formula; symmetry; case; method; remark; result; expt.
monoclinic AgPS₃; No. 12; (110) facet, 5.7 Å film; HSE06@PBE; -; theoretical band gap 2.7 eV; -
trigonal GeSi₅; No. 156; neutral H at an interstitial site (Hᵢ), 24-atom cell; PBE; -; largest shift of a host atom 0.540 Å; -
MoW2S6; Cm; sheet, 1 layer; LDA; -; ionization energy 6.1 eV; -
hexagonal Nb₃TaN₄; No. 187; -; PBEsol; -; density of states within about 0.4 eV of the Fermi level 0.200 states/eV per atom; -
ilmenite-type sodium niobate; No. 148; -; PBE; -; theoretical smallest direct gap 4.083 eV; NaNbO3 (Pbcm): smallest direct gap = 4.45 eV (295 K, spectroscopic ellipsometry)
MgZnSi2N4; Pc; -; PBEsol; -; energy of mixing from ZnSiN2 and MgSiN2 in the Pna21 structure -3.545 meV/atom; -
AlGaAs2; P4/mmm; Si substituting for Al, 1 in 8; RPBE; -; density of states within about 0.4 eV of the Fermi level 0.458 states/eV per atom; -
trigonal AlGaInP₃; No. 156; (11-20) facet, 6.0 Å film; PBEsol; -; ionization energy 5.5 eV; -
NiAs-type vanadium phosphide; -; (10-10) facet, 10.9 Å film; PBE; -; "mean distance to the nearest neighbour 2.354 Å; distance between the film's outermost nuclei 9.996 Å; shortest distance between two atoms 2.301 Å"; -
CdZnSe2; P3m1; (11-20) surface, 6.2 Å film; SevenNet-0+D3(BJ) (machine-learned potential); -; surface energy 0.4 J/m2; -
K2RhF6; P-3m1; (10-10) surface, 14.8 Å film; PBEsol; -; work function 5.3 eV; -
orthorhombic Zr₂LaNaO₆; No. 44; -; PBEsol; -; "lattice constant a 5.782 Å; lattice constant b 8.056 Å; lattice constant c 5.729 Å; density 5.480 g/cm³; mean distance to the nearest neighbour 2.139 Å; mean distance from Zr to its 6 nearest neighbours 2.090 Å"; -
orthorhombic Ga₃InAs₄; No. 38; Hg substituting for In (Hg_In), 1 in 4; PET-OMat-S+D3(BJ) (machine-learned potential); -; substitution energy 1.0 eV; -
monoclinic chromium thiophosphate; No. 12; two-dimensional structure, 2 layers; r2SCAN+rVV10; -; net moment 0.5 μB/atom; -
trigonal Ni₅Te₈; No. 164; I substituting for Te (I_Te) (3-fold site), 12.5% I; PBE; -; "lattice constant a 7.855 Å; lattice constant c 5.458 Å; change in volume per atom 2.432 %"; -
hexagonal AuPt; No. 187; -; PBEsol; -; mean Fermi velocity 7.262 10⁵ m/s; -
trigonal TaSiC₂; No. 156; -; r2SCAN; -; density of states within about 0.4 eV of the Fermi level 0.268 states/eV per atom; -
monoclinic NiCoSi₂; No. 4; -; PW91; doubtful: it includes the strain energy of another functional's geometry; energy of formation -0.5 eV/atom; -
hexagonal NbTaCN; No. 174; -; PET-OMat-S (machine-learned potential); -; energy of formation -0.7 eV/atom; -
ZnSiPAs; R3m; (11-20) surface, 7.8 Å film; PBE; -; electron affinity 4.8 eV; -
orthorhombic GeSi₄C; No. 44; neutral H at an interstitial site (Hᵢ), 30-atom cell; GFN1-xTB (tight binding); -; density of states within about 0.4 eV of the Fermi level 0.152 states/eV per atom; -
tetragonal Ge₂Si₅C; No. 82; (100) facet, 10.5 Å film; PET-OMat-S (machine-learned potential); -; surface energy 1.4 J/m2; -
h-magnesium oxide; No. 194; (0001) facet, 10.6 Å film; HSE06; -; theoretical smallest direct gap 4.862 eV; bulk MgO (rock salt, Fm-3m): band gap = 7.7 eV
polar orthorhombic hafnium oxide; No. 29; (100) facet, 5.2 Å film; optB86b-vdW; doubtful: the cells may differ in a second way, such as a distortion that only some of them made, so their differences needn't come from the stated change; theoretical band gap 4.1 eV; bulk HfO2 (phase not stated): band gap = 5.78 eV
rhombohedral TaGe₂Sb; No. 160; (11-20) facet, 5.5 Å film; PBE; -; density of states within about 0.2 eV of the Fermi level 0.568 states/eV per atom; -
trigonal Si₄Ge₃Sn; No. 156; -; LDA; -; density of states within about 0.4 eV of the Fermi level 0.086 states/eV per atom; -
cubic PtCu₃; No. 221; Au substituting for Cu (Au_Cu), 1 in 24; r2SCAN; doubtful: it includes the strain energy of another functional's geometry; substitution energy 0.3 eV; -
trigonal AlInScN₃; No. 156; (11-20) facet, 6.2 Å film; revPBE; doubtful: it includes the strain energy of another functional's geometry; surface energy 1.8 J/m2; -
YNbO4; P2/c; (001) surface, 8.0 Å film; HSE06@PBE; -; theoretical smallest direct gap 5.677 eV; bulk YNbO4 (C2/c): band gap = 4.1 eV
orthorhombic Na₅Rb₆CsO₁₂; No. 25; -; PBEsol; -; energy of formation -1.0 eV/atom; -
1T-MnLi₂O₂; -; (0001) facet, 5.2 Å film; PBE; -; net moment 1.0 μB/atom; -
WC-type molybdenum mononitride; -; (11-20) facet, 10.0 Å film; LDA; -; density of states within about 0.2 eV of the Fermi level 0.561 states/eV per atom; -